DFT results

When RhBiAs in P21/c is calculated with r²SCAN, the volume is 21 Å³/atom.
We ran r²SCAN on Sc5Zn4Ga in P4/mmm and found that its volume is 18 Å³/atom.
When Y4Sb2AsSe in P2/m is calculated with r²SCAN+rVV10, the volume is 27 Å³/atom.
We ran r²SCAN on SrLaAgSi3 in Fmmm and found that its volume is 23 Å³/atom.
When Gd4IrIn in F-43m is calculated with r²SCAN, the volume is 27 Å³/atom.
When Nb2NiCu in P4/mmm is calculated with r²SCAN, the volume is 14 Å³/atom.
We ran r²SCAN on CaCuO(AsO4) in P212121 and found that its volume is 13 Å³/atom.
When BaBiP in Cmcm is calculated with r²SCAN+rVV10, the volume is 32 Å³/atom.
We ran r²SCAN+rVV10 on C7H7MnN7O in Cc and found that its volume is 10 Å³/atom. Measurements on it find a volume of 11.00 Å³/atom (100 K, diffraction).
We ran r²SCAN on HfZrMnIr in F-43m and found that its volume is 17 Å³/atom.
When Y3CoBi in P21/m is calculated with r²SCAN+rVV10, the volume is 26 Å³/atom.
When CaBi2MnO6 in R3 is calculated with r²SCAN+U, the volume is 13 Å³/atom.
We ran r²SCAN on Ba2Mg4Sn3Ge in P-4m2 and found that its volume is 28 Å³/atom.
We ran r²SCAN on AgZn3Al4 in C2/m and found that its volume is 16 Å³/atom.
When Ba3Cu3Ga8 in Immm is calculated with r²SCAN, the volume is 22 Å³/atom.
When Ta13W3 in Amm2 is calculated with r²SCAN, the volume is 18 Å³/atom.
When Y8CP3S3 in R-3m is calculated with r²SCAN, the volume is 23 Å³/atom.
We ran r²SCAN+U on Ra2NiPaO6 in Fm-3m and found that its volume is 15 Å³/atom.
When Ca6RuTe2 in P-62m is calculated with r²SCAN+rVV10, the volume is 29 Å³/atom.
We ran r²SCAN on ZrPdCu in I4mm and found that its volume is 16 Å³/atom.
When Ti3Fe8Pt in P3m1 is calculated with r²SCAN, the volume is 13 Å³/atom.
When YScAgZn in F-43m is calculated with r²SCAN, the volume is 21 Å³/atom.
We ran r²SCAN+rVV10 on MgGeBr4 in R-3m and found that its volume is 28 Å³/atom.
When Cs3Sc2CrSe6 in C2/m is calculated with r²SCAN+rVV10, the volume is 28 Å³/atom.